LaNi12B6 (Cmc21): calculated and measured properties

Volume
- calculated, r2SCAN meta-GGA: 10.16 Å³/atom
- calculated, BLYP: 10.92 Å³/atom
- calculated, revPBE+D3: 9.95 Å³/atom
- calculated, PBE0: 10.09 Å³/atom
- calculated, DFT-LDA: 9.75 Å³/atom
- calculated, vdW-DF2: 11.16 Å³/atom
- calculated, HSE06 hybrid DFT: 10.13 Å³/atom
- calculated, DFT (PBE): 10.42 Å³/atom
- calculated, HSE06+D3: 9.74 Å³/atom
- calculated, DFT (PBEsol): 10.03 Å³/atom
- calculated, LAK: 10.59 Å³/atom
- calculated, r2SCAN+D4: 10.05 Å³/atom
- calculated, PBE+D3: 10.09 Å³/atom
- calculated, vdW-DF-cx: 10.14 Å³/atom
- lab: 10.37 Å³/atom (diffraction)